Computed values

Within HSE, LiBaSeF [P4/nmm] is found to have a calculated direct band gap of 4.10 eV, a mass per unit volume of 4.66 g/cm3 and a ΔE vs. competing phases of 45 meV atom⁻¹. Br3 Rb1 Sn1 [No. 63] was studied in HSE, where its calculated direct band gap equals 2.80 eV. Bi1 Hf1 O6 Sb1 [No. 149] was studied in HSE, where its calculated direct band gap equals 3.77 eV, its mass per unit volume equals 8.08 g/cm3 and its ΔE vs. competing phases equals 68 meV atom⁻¹. F6 Lu1 Na1 Tl2 [No. 12] was studied in HSE, where its calculated direct band gap equals 5.54 eV. Within HSE, Ag1 Li1 O2 [No. 131] is found to have a calculated direct band gap of 2.84 eV. Within r2SCAN+D4, As1 Cl1 F8 [No. 15] is found to have a calculated direct band gap of 4.17 eV. Within r2SCANh, Cr1 Fe1 O7 P1 [No. 1] is found to have a calculated direct band gap of 2.90 eV and a mass per unit volume of 3.36 g/cm3. Within r2SCAN+U+rVV10, Co1 Fe1 H2 O4 [No. 26] is found to have a calculated direct band gap of 1.74 eV. Within HSE, Ba1 Bi1 K1 O6 Te1 [No. 129] is found to have a calculated direct band gap of 3.73 eV, a mass per unit volume of 6.67 g/cm3 and a ΔE vs. competing phases of 0 meV atom⁻¹. Within HSE, La2 Mo1 O6 [No. 5] is found to have a calculated direct band gap of 5.03 eV and a mass per unit volume of 5.50 g/cm3. Experiment gives La2 Mo1 O6 (I-42m) a band gap of 3.65 eV (powder, absorption edge from reflection spectrum). K2NbVCl6 [P-3m1] was studied in HSE, where its calculated direct band gap equals 2.79 eV. Within HSE, Au1 Rb1 S1 [No. 51] is found to have a calculated direct band gap of 2.26 eV. Within HSE, BeGeN2 [Pmc21] is found to have a calculated direct band gap of 4.86 eV, a mass per unit volume of 4.99 g/cm3 and a ΔE vs. competing phases of -152 meV atom⁻¹. In the lab, it shows a band gap of 4.9 eV (powder, diffuse reflectance). Within HSE, Cs1 Cu1 Se2 Zn1 [No. 119] is found to have a calculated direct band gap of 2.04 eV and a mass per unit volume of 5.45 g/cm3. BaSb2O4 [C2/c] was studied in HSE, where its calculated direct band gap equals 2.65 eV. Bi2 S3 [No. 166] was studied in HSE06+D3, where its calculated direct band gap equals 1.11 eV, its mass per unit volume equals 6.90 g/cm3 and its ΔE vs. competing phases equals 49 meV atom⁻¹. Measurements on Bi2 S3 (Pnma) find a smallest direct gap of 1.7 eV (electrodeposited film). Measurements on Bi2 S3 (orthorhombic, Pnma) find a density of 6.78 g/cm³ (298 K). LiScS2 [Pm] was studied in HSE, where its calculated direct band gap equals 2.13 eV. O3 U1 [No. 19] was studied in HSE, where its calculated direct band gap equals 3.81 eV. In experiments on O3 U1 (P21), the band gap is 2.17 eV (experimental value quoted from Idriss). Within HSE, Cd1 Se4 Si1 Tl2 [No. 121] is found to have a calculated direct band gap of 1.26 eV. Bi1 Hf2 O6 Rb1 [No. 38] was studied in HSEsol, where its calculated direct band gap equals 5.51 eV, its mass per unit volume equals 8.86 g/cm3 and its ΔE vs. competing phases equals 12 meV atom⁻¹. Within r²SCAN, Cl6 Mn1 Tl2 [No. 225] is found to have a calculated direct band gap of 1.34 eV. F6 In1 Rb1 Tl2 [No. 148] was studied in HSE, where its calculated direct band gap equals 5.62 eV, its mass per unit volume equals 5.82 g/cm3 and its ΔE vs. competing phases equals 0 meV atom⁻¹. S6 Sn1 Te2 [No. 205] was studied in r2SCAN+rVV10, where its calculated direct band gap equals 1.70 eV. Ba1 F4 Sn1 [No. 129] was studied in HSE06+D3, where its calculated direct band gap equals 4.50 eV, its mass per unit volume equals 5.46 g/cm3 and its ΔE vs. competing phases equals -20 meV atom⁻¹. Measurements on Ba1 F4 Sn1 (P4/nmm) find a density of 5.15 g/cm³ (tetragonal, X-ray density). Within HSE, Ba2SrTeO6 [C2/m] is found to have a calculated direct band gap of 5.35 eV. Within HSE, Cr2 O8 Ta1 W1 [No. 44] is found to have a calculated direct band gap of 1.67 eV. Lu2 Mg1 S4 [No. 62] was studied in HSE, where its calculated direct band gap equals 3.54 eV, its mass per unit volume equals 5.05 g/cm3 and its ΔE vs. competing phases equals 31 meV atom⁻¹. Ag2 Cs1 Nb1 O4 [No. 121] was studied in HSE, where its calculated direct band gap equals 3.77 eV, its mass per unit volume equals 5.75 g/cm3 and its ΔE vs. competing phases equals 77 meV atom⁻¹. K1 Mn2 N5 Ta2 [No. 36] was studied in r2SCAN+rVV10, where its calculated direct band gap equals 1.64 eV. Cr1 Na2 O4 [No. 122] was studied in r²SCAN, where its calculated direct band gap equals 3.19 eV. Within HSE, chalcopyrite AgAlSe2 [No. 122] is found to have a calculated direct band gap of 2.35 eV. When it is measured, the band gap is 2.55 eV. Au2 S4 Si1 [No. 12] was studied in HSE, where its calculated direct band gap equals 1.38 eV.